Computed values

Within DFT (PBE), NbTi$_2$CN$_2$ [P3m1, trigonal] is found to have a density of states within about 0.4 eV of the Fermi level of 0.403 states/eV per atom.

Within DFT (PBE), a copper dopant on a nickel site (Cu$_{Ni}$) in CaF2-type nickel disilicide (1 in 8) is found to have a density of states within about 0.4 eV of the Fermi level of 0.307 states/eV per atom.

Within DFT-LDA, IrRu$_5$ [R32, rhombohedral] is found to have a density of states within about 0.4 eV of the Fermi level of 0.833 states/eV per atom.

Within DFT-LDA, a zinc dopant on a gold site (Zn$_{Au}$) in purple plague (AuAl$_2$) (1 in 16) (remark: doubtful) is found to have a density of states within about 0.4 eV of the Fermi level of 0.321 states/eV per atom.

Within DFT-LDA, Ti2NbSnS8 [P-1] (remark: doubtful) is found to have a density of states within about 0.4 eV of the Fermi level of 0.338 states/eV per atom.

Ti$_2$TaC$_2$Si [P3m1, trigonal] was studied in DFT (PBEsol), where its density of states within about 0.4 eV of the Fermi level equals 0.328 states/eV per atom.

A neutral vacant carbon site (Va$_{C}$) (site 4 of 4) in ordered Ge$_{0.5}$Si$_{4.5}$C$_2$ [Cm, monoclinic] (42-atom cell) was studied in GFN1-xTB (tight binding), where its density of states within about 0.4 eV of the Fermi level equals 0.180 states/eV per atom.

Within revTPSS, Si$_4$CGe$_3$ [R3m, rhombohedral] is found to have a density of states within about 0.4 eV of the Fermi level of 0.076 states/eV per atom.

Neutral antisite aluminum on the copper sublattice (Al$_{Cu}$) (site 1 of 3) in eta2-CuAl (30-atom cell) was studied in PBEsol+D3(BJ), where its density of states within about 0.4 eV of the Fermi level equals 0.233 states/eV per atom.

Within r2SCAN meta-GGA, a palladium dopant on a nickel site (Pd$_{Ni}$) (site 2 of 3) in Al$_2$Cu$_3$Ni$_3$ [P-4m2, tetragonal] (1 in 12) is found to have a density of states within about 0.4 eV of the Fermi level of 0.359 states/eV per atom.

Neutral antisite lithium on the aluminum sublattice (Li$_{Al}$) (site 2 of 2) in Al$_2$Li$_3$Pd$_3$ [Pmm2, orthorhombic] (32-atom cell) was studied in DFT (PBE), where its density of states within about 0.4 eV of the Fermi level equals 0.393 states/eV per atom.

Experimentally, FeAl (Pm-3m) has an ordered moment of 0 μB (for Fe). B2 iron monoaluminide was studied in SCAN, where its density of states within about 0.4 eV of the Fermi level equals 1.006 states/eV per atom, its spin polarisation near the Fermi level equals -78.97 % and its largest spin moment on one atom equals 0.851 μB.

Within DFT (PBE), a neutral Zr vacancy in ZrTaC2 [R-3m] (28-atom cell) is found to have a density of states within about 0.4 eV of the Fermi level of 0.225 states/eV per atom.

Within r2SCAN meta-GGA, Pt$_3$PdSr$_2$ [R-3m, rhombohedral] is found to have a density of states within about 0.4 eV of the Fermi level of 0.508 states/eV per atom and an energy of mixing from SrPt2 and SrPd2 in the Fd-3m structure of -8.552 meV/atom.

A neutral Cu vacancy (site 1 of 2) in LiCu3 [Fmmm] (under -0.5% of biaxial strain in the (110) plane, 32-atom cell) was studied in RPBE, where its density of states within about 0.4 eV of the Fermi level equals 0.327 states/eV per atom.

Al substituting for Si (next to 2 Si, 3 Ti and 4 Zr) in ZrTiSi2 [P21/m] (6.25% Al) was studied in DFT-LDA, where its density of states within about 0.4 eV of the Fermi level equals 0.398 states/eV per atom.